Computed values

| crystal | symmetry | case | measured | theory | remark | result |
|---|---|---|---|---|---|---|
| Pd1 Si2 Ti1 | Pmn21 | (100) facet, 3.9 Å film | - | LDA | - | D(E) averaged from about 0.2 eV below to about 0.2 eV above EF 0.685 states/eV per atom |
| alpha-tin(II) oxide | - | substitutional fluorine impurity at the oxygen site, 1 in 16 | - | LDA | doubtful: it includes the strain energy of another functional's geometry | energy of substitution -0.31 eV |
| Ge6TeSe5 | Cm | neutral Ge vacancy (site 4 of 4), 36-atom cell, from the pure elements | - | PBEsol | - | formation energy E_f 0.71 eV |
| Cu1 In1 S1 Se1 | Cc | - | - | PBE | - | a 8.092 Å; lattice constant b 8.100 Å; unit-cell edge length c 7.033 Å; density 5.094 g/cc; mean nearest-neighbor separation 2.404 Å; conventional-cell β 125.1 degrees |
| Mo1 Se1 Te1 | P63mc | - | - | PET-OMat-S (machine-learned potential) | doubtful: it includes the strain energy of another functional's geometry | ΔEf -0.45 eV/atom |
| fluorite-type CoSi2 | Fm-3m | Ni substituting for Co, 1 in 8 | - | LDA | - | a 5.291 Å; mean distance between the dopant and its 8 nearest neighbours 2.316 Å; relative variation of the volume per atom 0.243 % |
| YB2C2 | P4/mbm | - | a = 5.351, c = 3.561 Å (powder X-ray diffraction) | PBEsol | - | a 5.330 Å; unit-cell edge length c 3.510 Å; density 4.481 g/cc; mean nearest-neighbor separation 1.746 Å; average bond length from Y to its 16 closest atoms 2.686 Å |
| Mo3 Te8 Zr1 | Pm | substitutional phosphorus impurity at the tellurium site (site 3 of 8), 1 in 16 | - | LDA | - | D(E) averaged from about 0.4 eV below to about 0.4 eV above EF 0.544 states/eV per atom |